Simulation summary

Formula, Space group, Theory, Result, experiment
B2 RuTi, -, vdW-DF3-opt2, a 3.059 Å, a = 3.07 Å (B2)
Cs2W3O12Te, #173, rVV10, formation enthalpy -2.21 eV per atom, -
RbCaF3 (rubidium calcium fluoride), #221, PBEsol, a 4.437 Å, a = 4.455 Å (cubic perovskite)
A15 IrV3, #223, vdW-DF2, volume per atom 14.5 Å^3/atom, volume = 13.70 Å³/atom (diffraction)